Computed values

* Ti9In2GaN3 (P-3m1): HSE calculated E_g 0.00 eV
* B2LaRu2(010) surface (#70), 6.8 Å thick: r²SCAN calculated E_g 0.00 eV
* SSeTa (#6): r2SCAN+rVV10 calculated E_g 0.00 eV; vs experimental value: SSeTa (1T, P-3m1): band gap 0 eV (a metal, no gap)
* Al2Cu4In2S6SeTe (#1): HSE calculated E_g 1.84 eV
* Hf5Se4(110) surface (#87), 14.6 Å thick: r²SCAN calculated E_g 0.00 eV
* Ga3AlN4 (R3m), (11-20) surface, 6.3 Å film: LDA calculated E_g 1.79 eV; vs experimental value: Ga3AlN4 (alloy, P63mc): band gap 3.95 eV (film, 106 nm, 300 K, spectroscopic ellipsometry)
* AlB2-type yttrium diboride(10-11) surface, 11.4 Å thick: GGA-PBEsol calculated E_g 0.00 eV; vs experimental value: bulk YB2 (P6/mmm): band gap 0 eV (metallic, no gap)
* Sc4AgCu2Ga (R-3m), (10-10) surface, 6.7 Å film: N12 calculated E_g 0.00 eV
* VAu (P21/m): HSE calculated E_g 0.00 eV
* ordered Hf0.5Zr0.5Si (#26): GGA-PBEsol calculated E_g 0.00 eV
* Mg5SSe3Te (#8): GGA-PBEsol calculated E_g 1.80 eV
* Sc6IrAg5 (Cmmm), (010) surface, 21.4 Å film: HSE calculated E_g 0.00 eV
* AsKO4Zn (#5): DD-RSH-CAM calculated E_g 7.93 eV
* Al2Ru(001) surface (#70), 6.6 Å thick: GGA-PBEsol calculated E_g 0.00 eV; vs experimental value: bulk Al2Ru (Fddd): band gap 0.3 eV (polycrystal, 95% dense, Arrhenius fit of resistivity above 500 K)
* delta-Al3Pd2: TM calculated E_g 0.00 eV
* ordered Si0.5Ge0.25Sn0.25 (#40): sX-LDA calculated E_g 0.00 eV